Calculated properties

## half-Heusler yttrium platinum antimonide, structure from r2SCAN relaxation
HSE06 results
computed lowest direct bandgap: 0.79 eV
experiment: band gap = 0.16 eV (high-temperature resistivity)

## perovskite potassium copper fluoride in I4/mcm, No. 140
r²SCAN+D4 results
remark: in its own antiferromagnetic order
magnetic moment: 0.00 Bohr magnetons per atom

## samarium chromite in Pnma, No. 62
HSE06 results
remark: in its own antiferromagnetic order; 4f moments left out
magnetic moment: 0.00 Bohr magnetons per atom

## GdPd3 in Pm-3m, No. 221
r²SCAN+rVV10 results
remark: in its own antiferromagnetic order
magnetic moment: 0.00 Bohr magnetons per atom
experiment: saturation moment per atom = 1.75 μB (cubic AuCu3 type, 1.8 K, isothermal magnetisation)

## indium niobate in P2/c, No. 13
HSE06 results
B0: 186 GPa
experiment: bulk modulus = 179 GPa (powder, synchrotron X-ray diffraction under pressure)

## tetragonal uranium disilicide
rev-vdW-DF2 results
spin moment at the U site: 1.66 μB

## corundum-type Mg4Ta2O9
revPBE+D3 results
remark: without LO-TO splitting
highest Γ-point phonon frequency: 803 cm-1
experiment: highest zone-centre phonon = 823 cm⁻¹ (powder, 84 K, Raman scattering)

## InSb2S4Cl in C2/m
HSEsol results
ΔEf: -0.54 eV/atom